Computed values

PbFCl-type BaFI, -1.5% uniaxial deformation along [110] by DFT (PBE) → average lateral strain 1.449 %
orthorhombic SiO2 (silica) in Cmcm, no. 63 by PET-OMAD-S (machine-learned potential) → volume per atom 18.9 Å³/atom [experiment: SiO2 (P3121): volume 12.56 Å³/atom (diffraction)]
Zn2Si2C3 in R3m by optB88-vdW → volume per atom 11.5 Å³/atom
antiperovskite MgCo3C in Pm-3m, no. 221 by DFT-LDA → ΔHf -0.14 eV atom⁻¹
cubic TiTaRu2 in Fm-3m, no. 225, at p = 12 GPa by SevenNet-0 (machine-learned potential) (remark: without LO-TO splitting) → highest phonon wavenumber at q = 0 (without LO–TO splitting) 197 cm^-1
tetragonal AgLaNb2O7 in I-4m2, no. 119, at p = 10 GPa by DFT (PBEsol) → a-axis length 3.831 Å, length of lattice vector c 19.95 Å, crystallographic density Dx 6.179 g cm⁻³, ⟨dNN⟩ 1.994 Å, minimum first-shell coordination distance d_min of O 1.782 Å, first-shell O bond distance (max.) 2.195 Å
tetragonal Na2LiInP2 in P-4m2, no. 115 by MS2 → theoretical band gap 0.96 eV
rhombohedral Ta3W2C5 in R-3m, no. 166, (0001) in-plane biaxial strain of -1.5% by DFT (PBEsol) → volume per atom 10.5 Å³/atom
Zn2Ge2AsP3 in C2 by r2SCAN meta-GGA → minimum first-shell coordination distance d_min of As 2.420 Å, first-shell As bond distance (max.) 2.444 Å
rhombohedral CoZnO3 in R-3, no. 148 by r2SCAN meta-GGA → largest single-site spin moment (m_max) 0.649 μB
cubic CoRu3Si8 in Pm-3m, no. 221 by DFT-LDA → theoretical band gap 0.00 eV
tetragonal Ti2Pt2SiGe in P-4m2, no. 115, -3.6% uniaxial deformation along [100] by PET-OMAD-S (machine-learned potential) → E_strained − E_unstrained 12.26 meV atom⁻¹, σ (uniaxial, tension positive) -6.317 GPa